First-principles data

Compound  Symmetry  System  Method  Remark  Result  experiment
CaBi2O4  C2/m, no. 12  -  r²SCAN+rVV10  the crystal is unstable  energy required to liberate one O2 molecule 4.09 eV per molecule  -
LiCr2Re2F15 (10-13)  P6_322, no. 182  -  r²SCAN+U  may be polar  surface energy per unit area 0.69 J/m2  -
Hf2FeAl3  Pmna, no. 53  -  r2SCAN meta-GGA  -  r2SCAN saturation magnetization μ_0M_s 0.00 T  -
Cs3CaInSn3  Pnma  -  r2SCAN meta-GGA  -  formation energy from the elements -0.39 eV/atom  -
Y6B  Cmcm, no. 63  -  r2SCAN meta-GGA  -  ρ_calc 4.50 g/cm³; energy above the lowest-energy combination of other phases 85 meV/atom; cohesive energy 4.47 eV/atom; DOS at E_F 0.88 per eV per atom  -
TiNi3  R-3m  -  r2SCAN meta-GGA  -  formation energy from the elements -0.46 eV/atom  TiNi3 (DO24, P63/mmc): formation enthalpy = -140 kJ/mol
IrO(OH)  Pmn2_1, no. 31  (010) face  r²SCAN+rVV10  -  VBM depth below vacuum 3.35 eV  -
NaScTe2 (01-11)  P-3m1, no. 164  -  r²SCAN+rVV10  -  surface energy per unit area 0.53 J/m2  -
Li2Mn2GeO5  Pnma, no. 62  -  HSE06 hybrid DFT  -  calculated smallest direct gap 2.49 eV  -
NaCa5MgNi3O12  C2, no. 5  -  r2SCAN meta-GGA  -  formation energy from the elements -2.27 eV/atom  -
PbZr3O2  P6_3/mmc, no. 194  -  r²SCAN+rVV10  -  volume per atom 15.8 A^3/atom  -
CaIrO3  Pnma  -  r2SCAN meta-GGA  -  volume per atom 11.4 A^3/atom  CaIrO3 (Cmcm): volume = 11.31 Å³/atom (293 K, diffraction)
Si2ON2 (disilicon dinitride oxide)  Cmc2_1, no. 36  -  r²SCANh  -  formation energy from the elements -1.86 eV/atom  formation enthalpy = -887.5 kJ/mol (sinoite, 298.15 K)
NaSrCd2GeBi  P2_1/m, no. 11  -  r2SCAN meta-GGA  -  ρ_calc 6.34 g/cm³; energy above the lowest-energy combination of other phases 35 meV/atom; cohesive energy 2.32 eV/atom; DOS at E_F 0.03 per eV per atom  -
La2MgSnTe6  P2_1/m, no. 11  -  r²SCAN+rVV10  -  ρ_calc 6.33 g/cm³; energy above the lowest-energy combination of other phases 48 meV/atom; cohesive energy 4.08 eV/atom; DOS at E_F 0.18 per eV per atom  -
Sr2Ag2O3  Pmmn, no. 59  -  r2SCAN meta-GGA  -  total magnetic moment per atom 0.00 μB/atom  -